{"formula": "InGaS3", "sg": "Cmc21, orthorhombic", "xc": "HSE06 hybrid DFT", "volume [Å3/atom]": 24}
{"formula": "BaIrGa", "sg": "P4/nmm", "xc": "r2SCAN+rVV10", "volume [Å3/atom]": 26}
{"formula": "lutetium sulfide", "sg": "Pnma, orthorhombic", "xc": "r2SCAN meta-GGA", "volume [Å3/atom]": 20}
{"formula": "Mo3Si6H", "sg": "C2, monoclinic", "case": "spin-unpolarized", "xc": "r2SCAN meta-GGA", "volume [Å3/atom]": 12}
{"formula": "ThPtInGe2", "sg": "I4mm, tetragonal", "xc": "r2SCAN+rVV10", "volume [Å3/atom]": 21}
{"formula": "CaLu2Se4", "sg": "R-3m, rhombohedral", "xc": "HSE06+D3", "volume [Å3/atom]": 26}
{"formula": "Pd9B", "sg": "P-31m, trigonal", "xc": "r2SCAN meta-GGA", "volume [Å3/atom]": 14}
{"formula": "Ru3Ir5P4", "sg": "P-43m, cubic", "xc": "r2SCAN meta-GGA", "volume [Å3/atom]": 14}
{"formula": "SnSiS3", "sg": "Pna21, orthorhombic", "xc": "r2SCAN+rVV10", "volume [Å3/atom]": 25}
{"formula": "Ni2TiSn", "sg": "Fm-3m, cubic", "xc": "r2SCAN meta-GGA", "volume [Å3/atom]": 14, "measured": "volume 14.11 Å³/atom (diffraction)"}
{"formula": "B1 tantalum carbide", "xc": "r2SCAN+rVV10", "volume [Å3/atom]": 11, "measured": "volume 11.04 Å³/atom (diffraction)"}
{"formula": "Ti5Rh4Bi2", "sg": "I4/mmm", "xc": "r2SCAN+rVV10", "volume [Å3/atom]": 18}